Computed values

| formula | symmetry | method | computed VBM–CBM gap [eV] | expt. |
|---|---|---|---|---|
| tetradymite-type Sb<sub>2</sub>Te<sub>2</sub>Se | R-3m, #166 | hybrid DFT (HSE06) | 0.35 | band gap = 0.34 eV (296 K, optical transmission) |